{"compound": "MnVN2Br2", "space_group": "P-6m2", "method": "PBEsol", "average DOS within approximately ±0.2 eV of the Fermi level [states/eV per atom]": 0.454, "spin polarization near EF [%]": 39.39, "largest local spin magnetic moment μ_spin [Bohr magnetons]": 4.324}
{"compound": "zinc-blende silver iodide", "method": "PET-OMat-S (machine-learned potential)", "ΔHf [eV atom⁻¹]": -0.4, "experimental value": "formation enthalpy -14.91 kcal/mol (zinc blende (γ))"}
{"compound": "B20 RuGe", "system": "biaxially strained by -1% in the (111) plane", "method": "PBEsol", "atomic volume [Å^3/atom]": 14}
{"compound": "Fe4PtNi5", "space_group": "P2/m", "method": "PBEsol", "shortest Ni–X distance (X in the first shell) [angstrom]": 2.446, "largest Ni–ligand distance in the first coordination shell [angstrom]": 2.588}
{"compound": "NiAg2Cu4", "space_group": "I4mm", "system": "(001) plane strained biaxially by -4.5%, remaining dimensions unchanged", "method": "PBEsol", "average DOS within approximately ±0.2 eV of the Fermi level [states/eV per atom]": 0.342}
{"compound": "Re2O4Cl5", "space_group": "P1", "method": "r²SCAN+rVV10", "atomic volume [Å^3/atom]": 21, "experimental value": "volume 22.82 Å³/atom (diffraction)"}
{"compound": "ordered Hf0.25Ti0.75O2", "space_group": "C2/m", "method": "PBE", "atomic volume [Å^3/atom]": 11}
{"compound": "AgPO2", "space_group": "P4mm", "system": "P = 1.5 GPa", "method": "PET-OMAD-S (machine-learned potential)", "minimum optical phonon frequency ω_min at the Γ point (imaginary modes negative) [1/cm]": -120.5}
{"compound": "Hf2Ta3NbC6", "space_group": "Pm", "system": "-3% biaxial strain in the (001) plane, other dimensions held", "method": "MACE-MPA-0 (machine-learned potential)", "strain energy per atom [meV atom⁻¹]": 56.80, "mean in-plane normal stress in the tension-positive convention [GPa]": -28.12}
{"compound": "TiSiO4", "space_group": "F-43m", "method": "MACE-MPA-0+D3(BJ) (machine-learned potential)", "compression modulus [GPa]": 106}
{"compound": "aluminum nitride", "space_group": "F-43m", "system": "under uniaxial strain of +2.4% in the [111] direction, other dimensions fixed", "method": "GW (G₀W₀@PBE)", "theoretical bandgap energy [eV]": 4.5, "experimental value": "unstrained AlN (zinc blende, F-43m): band gap 5.34 eV (indirect)"}
{"compound": "SnCSi2O8", "space_group": "C2", "system": "biaxially strained by -0.75% in the (001) plane", "method": "SCAN", "remark": "doubtful: it includes the strain energy of another functional's geometry", "strain energy per atom [meV atom⁻¹]": -1.364}
{"compound": "ordered H2Mg0.5Zn0.5O2", "space_group": "C2/m", "system": "[010] axis strained uniaxially by -0.75%", "method": "LDA", "atomic volume [Å^3/atom]": 7}
{"compound": "ordered Hf0.25Ti0.75Si", "space_group": "Pm", "system": "biaxially strained by +1.2% in the (001) plane", "method": "PBE", "average DOS within approximately ±0.2 eV of the Fermi level [states/eV per atom]": 0.306, "strain energy per atom [meV atom⁻¹]": 3.648, "mean in-plane normal stress in the tension-positive convention [GPa]": 3.212}
{"compound": "ordered Hf0.75Ti0.25N", "space_group": "R-3m", "system": "biaxially strained by +2% in the (0001) plane", "method": "PBEsol", "average DOS within approximately ±0.2 eV of the Fermi level [states/eV per atom]": 0.320, "strain energy per atom [meV atom⁻¹]": 12.49, "mean in-plane normal stress in the tension-positive convention [GPa]": 9.232}
{"compound": "Pb2ZrSnO6", "space_group": "I4/m", "method": "PBEsol", "atomic volume [Å^3/atom]": 14}